compound & space group & case & experiment & theory & remark & result \\
\hline
ordered InP0.4As0.4Sb0.2 & Cm & -0.8% uniaxial strain along [100] & - & PBEsol & - & E(ε) − E(0) 0.485 meV per atom; σ_uniaxial (tensile > 0) -0.688 GPa \\
CsKPdI2Cl2 & P2/m & - & - & r²SCAN+rVV10 & doubtful: it includes the strain energy of another functional's geometry & E_form -1.48 eV atom⁻¹ \\
Sc3N2 & P-3m1 & - & - & HSE06 & - & calculated electronic band gap 0.00 eV \\
MoO3-II & P21/m & -0.75% uniaxial strain along [001] & unstrained MoO3 (Pnma): volume = 12.69 Å³/atom (diffraction) & r²SCAN+rVV10 & - & average volume per atom 12.3 Å³ per atom \\
ordered In0.4Ga0.2Al0.4N & Cm & - & - & PBEsol & - & longitudinal sound speed in the polycrystalline material 7.070 km/s; S-wave velocity of the polycrystalline material 3.868 km/s; Debye temperature Θ_D from the average sound velocity 554.0 K \\
ordered W1.5Mo1.5Sn0.5Ge0.5 & R3 & on the lattice of Nb3Mo3SnGe & - & HSE06 & - & calculated electronic band gap 0.00 eV \\
ScBiO3 & R-3 & at 2 GPa & - & r2SCAN & - & length of lattice vector a 5.697 Å; lattice constant c 14.43 Å; crystallographic density D_x 7.418 g/cm³; average nearest-neighbor distance 2.125 Å; ⟨d⟩ from the Sc site to its 6 NNs 2.135 Å \\
ZnHg2SSe2 & Cmc21 & - & - & r²SCANh & - & calculated lowest direct bandgap 0.804 eV \\
Pb3Zn2S2Se3 & R3m & - & - & r2SCAN & - & hole effective mass (harmonic mean over directions) 0.529 m_e \\
FeNiAl2 & P4/mmm & - & - & HSE06 & - & electronic DOS in a window of about ±0.2 eV centered on the Fermi energy 0.228 states/eV per atom; average Fermi velocity 6.737 10⁵ m/s \\
2H-MoTe2 & - & -1.5% uniaxial strain along [0001], other dimensions held & - & r²SCAN+rVV10 & - & E(ε) − E(0) 1.002 meV per atom; σ_uniaxial (tensile > 0) -0.740 GPa \\
In3Te4 & R-3m & +1% biaxial strain in the (0001) plane & - & HSE06+D3(BJ) & - & electronic DOS in a window of about ±0.2 eV centered on the Fermi energy 0.175 states/eV per atom; E(ε) − E(0) 1.623 meV per atom; average of the two in-plane principal stresses (tension taken as positive) 0.897 GPa \\
CsKPdO2 & C2/m & - & - & MACE-MPA-0 (machine-learned potential) & - & lowest zone-center optical phonon frequency (negative if imaginary) 45.82 cm⁻¹ \\
CaCd2Ga2N4 & Cm & on the lattice of CaMg2Ga2N4 & - & r2SCAN & - & calculated lowest direct bandgap 0.984 eV \\
Sc2TaNbSe8 & C2 & - & - & PBEsol & - & Debye temperature Θ_D from the average sound velocity 264.0 K \\
Pb2Zn3S3Se2 & R3m & - & - & PET-MAD-S 1.6 (machine-learned potential) & - & E_form -0.70 eV atom⁻¹ \\
Mg2Zr2Zn & I4/mmm & - & - & r2SCAN & - & E_form -0.11 eV atom⁻¹ \\
Pb2GeSi2 & R-3m & - & - & HSE06 & - & calculated electronic band gap 0.00 eV \\
MgZn2Al3 & Cmmm & on the lattice of MgZn2Ga3 & - & PBEsol+D3(BJ) & - & calculated electronic band gap 0.00 eV \\
MgNa2SiSe4 & I-42m & - & - & HSE06 & - & E_form -1.01 eV atom⁻¹ \\
ordered Mg0.4Hg0.2Zn0.4Te & R3m & +2.25% shear strain between [0001] and [11-20] & - & DD-r²SCANH & - & calculated electronic band gap 1.74 eV \\
T2-MgAl2C2 & - & - & - & PET-OMAD-S (machine-learned potential) & - & bulk modulus K 138 GPa \\
HfPt2S6 & C2/m & - & - & rVV10 & without LO-TO splitting & highest phonon wavenumber at q = 0 (without LO–TO splitting) 328 cm⁻¹ \\
γ-GaSe & R3m & +4.5% shear strain between [11-20] and [1-100] & unstrained GaSe (R3m): band gap = 2.0 eV & evGW@r²SCAN & - & calculated lowest direct bandgap 2.457 eV \\